formula, symmetry, case, experiment, method, remark, result
marcasite-type OsAs2, -, +1.5% (010) biaxial strain, "OsAs2 (Pnnm): a = 5.412, b = 6.19, c = 3.013 Å (diffraction, on the paper's own axes); unstrained OsAs2 (omeiite, Pnnm): density = 11.21 g/cm³", PBEsol, -, lattice constant a 5.509 Å; lattice constant b 6.159 Å; c 3.055 Å; mass density 10.89 g/cm3; mean NN distance 2.446 Å; minimum first-shell coordination distance d_min of Os 2.446 Å
NiFe2, Fm-3m, -, -, LAK, -, density of states N(E) averaged over approximately EF ± 0.2 eV 0.646 states/eV per atom; spin polarisation near the Fermi level -60.30 %; largest single-site spin moment (m_max) 3.195 μ_B
La2FeAlO6, No. 148, "(0001) in-plane biaxial strain of +1.5%, no out-of-plane cell relaxation", -, PBE, not the ground state, computed band gap 0.75 eV
BiTiO3, No. 160, -, -, AM05, -, density of states N(E) averaged over approximately EF ± 0.2 eV 0.630 states/eV per atom
MgHf2Ti, No. 25, -, -, PBEsol, -, mass density 8.853 g/cm3; mean NN distance 2.982 Å; lattice constant a 3.009 Å; lattice constant b 14.86 Å; c 5.400 Å; ⟨d⟩ from the Ti site to its 12 NNs 3.049 Å
CdGa2O4 spinel, -, -, "band gap = 3.5 eV (powder, diffuse reflectance)", WC, -, computed band gap 1.47 eV
CdHgS2, No. 160, -, -, HSE06@PBE, -, computed band gap 1.03 eV
Ga2NSb, No. 156, -, -, PBE, -, min. optical phonon freq. at Γ (imag. as negative) 49.06 cm^-1